formula & space group & system & measured & method & remark & result \\
\hline
Ni2VPO7 & Cm & palladium replacing nickel, on 1 of 6 sublattice sites & - & HSE06 & doubtful: a missing or small moment may come from starting with too little spin, or none & theoretical widest gap near the Fermi level 2.590 eV; theoretical gap between filled and empty levels 2.590 eV; net spin moment of the cell 10 μB \\
silicon(IV) oxide & P1 & - & SiO2 (amorphous, fused silica): band gap = 9.0 eV (298 K) & TASK & - & theoretical widest gap near the Fermi level 8.649 eV; theoretical gap between filled and empty levels 8.649 eV \\
In5AlP6 & Pmm2 & germanium replacing indium (site 2 of 3), on 1 of 10 sublattice sites & - & SCAN+rVV10 & - & theoretical widest gap near the Fermi level 0.766 eV; theoretical gap between filled and empty levels 0.000 eV \\
Cd3ZnS2Se2 & Cmm2 & neutral Zn-on-Cd antisite (site 1 of 2), 32-atom cell & - & CAM-B3LYP & - & theoretical widest gap near the Fermi level 4.382 eV; theoretical gap between filled and empty levels 4.382 eV \\
Hf8AgAu7In8 & P-4m2 & distant pair & - & PBE0 & - & theoretical widest gap near the Fermi level 1.144 eV; theoretical gap between filled and empty levels 1.144 eV \\
Cs2TiSb2 & Ibam & - & - & HSE06 & - & theoretical widest gap near the Fermi level 0.641 eV; theoretical gap between filled and empty levels 0.641 eV \\
ScInN2 & Pmc21 & - & - & HSE06 & - & theoretical widest gap near the Fermi level 2.804 eV; theoretical gap between filled and empty levels 2.804 eV \\
Tl2SeI4 & I4/mmm & neutral interstitial oxygen, supercell of 28 atoms & - & mBEEF & - & theoretical widest gap near the Fermi level 1.391 eV; theoretical gap between filled and empty levels 1.391 eV \\
La3Cu3Sb4 & I-43d & - & - & RS-DDH & - & theoretical widest gap near the Fermi level 0.424 eV; theoretical gap between filled and empty levels 0.424 eV \\
Cu3Mo2O9 & P-1 & - & Cu3Mo2O9 (monoclinic P2_1/m, P21/m): ordered moment = 0.74 μB (for Cu, 1.6 K, neutron powder diffraction) & HSE06 & - & theoretical widest gap near the Fermi level 3.134 eV; theoretical gap between filled and empty levels 3.134 eV; largest spin moment on one atom 0.738 μB \\
GeSb2Te4 & R3m & Tl substituting for Ge, 1 in 4 & - & HSE06 & - & theoretical widest gap near the Fermi level 0.304 eV; theoretical gap between filled and empty levels 0.000 eV \\
Zn3S2Te & Imm2 & - & - & HSE06 & - & theoretical widest gap near the Fermi level 2.169 eV; theoretical gap between filled and empty levels 2.169 eV \\
Ba3OS2 & P-3m1 & - & - & GW (G0W0 from r2SCAN) & - & theoretical widest gap near the Fermi level 3.427 eV; theoretical gap between filled and empty levels 3.427 eV \\
Sn3TeSe8 & - & P substituting for Se (next to 3 Sn) in a sheet, 1 in 24 & - & HSE06 & - & theoretical widest gap near the Fermi level 0.851 eV; theoretical gap between filled and empty levels 0.000 eV \\
distrontium stannate & P42/ncm & - & Sr2SnO4 (Cmce): optical gap = 4.6 eV (roughly, at an unstated temperature, by optical absorption) & GW (G0W0 from PBEsol) & - & theoretical widest gap near the Fermi level 4.639 eV; theoretical gap between filled and empty levels 4.639 eV \\
Zn3Ta2O8 & C2/c & scandium replacing zinc (site 2 of 2), on 1 of 6 sublattice sites & undoped Zn3Ta2O8 (C2/c): band gap = 4.5 eV (powder, UV-Vis diffuse reflectance) & v2-sregTM & - & theoretical widest gap near the Fermi level 3.182 eV; theoretical gap between filled and empty levels 0.150 eV \\
In7Te10 & R32 & lead replacing indium (site 1 of 3), on 1 of 14 sublattice sites & - & HSE06 & doubtful & theoretical widest gap near the Fermi level 0.585 eV \\
Ga3AlNP3 & Pmm2 & indium replacing aluminum, on 1 of 4 sublattice sites & - & HSE06 & - & theoretical widest gap near the Fermi level 1.440 eV; theoretical gap between filled and empty levels 1.440 eV \\
Li2MgCoF6 & R3 & lead replacing lithium (6-fold site), on 1 of 8 sublattice sites & - & HSE06 & doubtful & theoretical widest gap near the Fermi level 3.034 eV \\
ordered Sn0.1875Ge0.75Si0.0625 & P3m1 & - & - & M11 & doubtful & theoretical widest gap near the Fermi level 2.644 eV; theoretical gap between filled and empty levels 2.644 eV \\
BeZn6S4Te3 & Cm & cadmium replacing zinc (site 3 of 6), on 1 of 12 sublattice sites & - & HSE06 & - & theoretical widest gap near the Fermi level 1.960 eV; theoretical gap between filled and empty levels 1.960 eV \\
ordered In0.25Ga0.75P & P-4m2 & neutral antisite gallium on the indium sublattice, supercell of 32 atoms & - & r2SCAN-L & - & theoretical widest gap near the Fermi level 1.499 eV; theoretical gap between filled and empty levels 1.499 eV \\
tetragonal strontium hafnium oxide & - & - & SrHfO3 (cubic perovskite, Pm-3m): band gap = 6.1 eV & mTASK & - & theoretical widest gap near the Fermi level 5.717 eV; theoretical gap between filled and empty levels 5.717 eV \\
Be2HgZnS4 & Cm & neutral Be-on-Zn antisite, 32-atom cell & - & r2SCANh & - & theoretical widest gap near the Fermi level 2.854 eV; theoretical gap between filled and empty levels 2.854 eV \\